1. hexagonal antiperovskite BiBa₃N, aluminum on the bismuth site, 16.7% Al doping: PBE net μ_spin per cell 2 Bohr magnetons, maximum atom-resolved spin moment 0.138 Bohr magnetons
2. cubic Cs2IrCl6 (cesium hexachloroiridate(IV)) (space group Fm-3m), (111)-oriented surface, 5.8 Å thick: PBEsol WF 5.58 eV
3. triclinic ordered In0.4Ga0.6Sb (space group P1), V_In (q = 0) center (site 1 of 2), supercell of 30 atoms: PBE (remark: doubtful: the moment doesn't fit the electron count, so bands are partly filled on this k-mesh) net μ_spin per cell 0.553 Bohr magnetons, maximum atom-resolved spin moment 0.046 Bohr magnetons
4. orthorhombic TiTa2Si6 (001) surface (space group C222), 13.2 Å thick: PBE density of states within about 0.2 eV of the Fermi energy 0.604 states/eV per atom
5. orthorhombic ordered Sc0.5In0.5N (space group Pmm2): SevenNet-l3i5 (machine-learned potential) ΔEf -0.81 eV per atom
6. rhombohedral BiSbSe2Te (space group R3m), sheet, 3-layer-thick film: r2SCAN+D4 calculated minimum direct band gap 0.697 eV [expt.: bulk BiSbSe2Te (tetradymite solid solution, R-3m): band gap 0.3 eV (77 K, scanning tunneling spectroscopy)]
7. cubic Mg3CuO4 (space group Pm-3m), V_Cu (q = 0) center, 32-atom supercell, referenced to the pure elements: r2SCAN formation energy E_f 0.68 eV
8. WSe2 (tungsten diselenide), Nb_W center in a sheet, 25% Nb substitution: LDA WF 5.66 eV
9. tetragonal ReNCl4 (rhenium nitride tetrachloride) (space group I4), Mo_Re center, substituted fraction x = 1/4: LDA (remark: doubtful: it includes the strain energy of another functional's geometry) ΔE_sub 0.02 eV
10. monoclinic W2Mo2TeS3Se4 (space group Pm): optB88-vdW (remark: doubtful: it includes the strain energy of another functional's geometry) ΔEf -0.68 eV per atom
11. hexagonal diamond silicon (10-10) surface (space group P6_3/mmc), 9.9-Å-thick slab passivated with hydrogen: HSE06@PBE CBM depth below vacuum 3.50 eV
12. Ba2MgInGe2 (space group Pmm2): PBEsol a-axis length 4.608 Å, lattice parameter b 4.949 Å, unit-cell parameter c 7.970 Å, density 5.108 g/cm³, average distance from each atom to its closest neighbor 2.960 Å, average distance d_avg from Ge to the 3 nearest atoms 2.659 Å